Calculated properties

HfTiAsP (P$\bar{3}$m1), Sb$_{\mathrm{As}}$, substitution level 1/8 by PET-OMat-S (machine-learned potential) -> energy of substitution 1.02 eV
RhAl$_{5}$ (I4/mcm), Ag$_{\mathrm{Rh}}$, doped with 25% silver by optB88-vdW -> DOS within ~0.4 eV of E$_{F}$ 0.291 states/eV per atom
HfZrSn (Pnma), (001) surface, 13.6 Å film by r2SCAN -> surface energy γ 1.77 J m-2
GaAl$_{3}$P$_{3}$As(11$\bar{2}$0) (P3m1), 5.8 Å thick layer by PBEsol -> computed minimum direct band gap 1.095 eV
InAl$_{5}$P$_{3}$Sb$_{3}$ (P3m1), Zn$_{\mathrm{In}}$, substitution level 1/4 by LDA (remark: doubtful: it includes the strain energy of another functional's geometry) -> energy of substitution -0.49 eV
trirutile MgBi$_{2}$O$_{6}$, Ti$_{\mathrm{Mg}}$, substitution level 1/4 by HSE06 -> computed maximum bandgap in the neighbourhood of the Fermi energy 0.679 eV, computed ε(lowest unoccupied) − ε(highest occupied) 0.000 eV [observed: undoped MgBi2O6 (P42/mnm): band gap 1.8 eV (powder, optical band gap)]
Ta$_{2}$Mo$_{5}$(0001) (R$\bar{3}$m), 19.3 Å thick layer by r²SCAN+SOC -> work function Φ 3.93 eV
YHf$_{2}$N$_{3}$(11$\bar{2}$0) (P$\bar{3}$m1), 8.1 Å thick layer by PBEsol -> work function Φ 3.05 eV
LaYCu$_{4}$Si$_{4}$ (Cmmm) by LAK -> DOS within ~0.4 eV of E$_{F}$ 0.234 states/eV per atom
CrTi$_{2}$Te$_{4}$(110) (C2/m), 10.8 Å thick layer by PBEsol -> surface energy γ 0.71 J m-2
Ta3W2Fe (P4/mmm), Os substituting for Fe, 1 in 4 by r²SCAN+rVV10 -> DOS within ~0.4 eV of E$_{F}$ 0.624 states/eV per atom, spin polarization around the Fermi energy 19.54 %, net magnetic moment of the simulation cell (spin only) 2.753 μB, largest local spin magnetic moment μ$_{spin}$ 1.864 μB
MoAl2 (Cmcm), (001) surface, 9.2 Å film by PBEsol -> DOS within ~0.2 eV of E$_{F}$ 0.700 states/eV per atom
RbClF(001) (I4/mmm), 9.2 Å thick layer by HSE06 -> electron affinity χ 2.03 eV
Rb2AuCl (R-3m), Se substituting for Cl, 1 in 7 by LDA -> net magnetic moment of the simulation cell (spin only) 1 μB, largest local spin magnetic moment μ$_{spin}$ 0.699 μB
orthorhombic RuB$_{2}$ by PBEsol -> heat of formation -0.32 eV/atom
Cd3Zn2S5 (C2), (100) surface, 4.5 Å film by PBEsol -> electron affinity χ 4.09 eV